NbRhSi (Pnma): theory against experiment

Volume
- calculated, r2SCAN+rVV10: 14.54 Å³/atom
- calculated, revTPSS: 14.48 Å³/atom
- calculated, r2SCAN meta-GGA: 14.63 Å³/atom
- calculated, DFT (PBEsol): 14.43 Å³/atom
- calculated, DFT (PBE): 14.84 Å³/atom
- experiment: 14.48 Å³/atom (diffraction)